crystal  symmetry  system  method  formation energy [eV/atom]  experimental value
NaGeB6  Cmce, #64  -  DFT (r2SCAN)  -0.07  -
Dy7ScMo6O30  R-3, #148  NM calculation  r2SCAN+U  -2.93  -
RuN3Cl2  C2/m, #12  -  r2SCAN+rVV10  -0.46  -
ScHfInN  P63mc, #186  -  DFT (PBEsol)  -1.26  -
Ga2AlN3  Imm2, #44  -  DFT (r2SCAN)  -0.97  -
Co2Ni2Pt  I4/mmm, #139  -  DFT (r2SCAN)  -0.01  -
Rb3NiO2(O2)  C2/m, #12  -  r2SCAN+U  -1.18  -
Ag2MgGeS4  Pc, #7  -  DFT (r2SCAN)  -0.66  -
YPt2Be2  I4/mmm, #139  -  DFT-LDA  -0.88  -
Lu4Ti3O12  P-1, #2  -  DFT (r2SCAN)  -3.63  -
BaMo4O8  P-1, #2  -  DFT (r2SCAN)  -2.25  -
TiTa7  Pm-3, #200  -  DFT (r2SCAN)  0.02  -
Sc2TiNbCN3  P63mc, #186  -  DFT (PBEsol)  -1.61  -
PmCu2BS4  Ama2, #40  -  DFT (r2SCAN)  -0.99  -
Cu2Ta4O11  C2/c, #15  -  r2SCAN+U  -2.71  -
manganese titanate  R3c, #161  -  r2SCAN+U  -2.80  MnTiO3 (R-3): formation enthalpy = -1359 kJ/mol (298 K, Kubaschewski's thermochemical tables)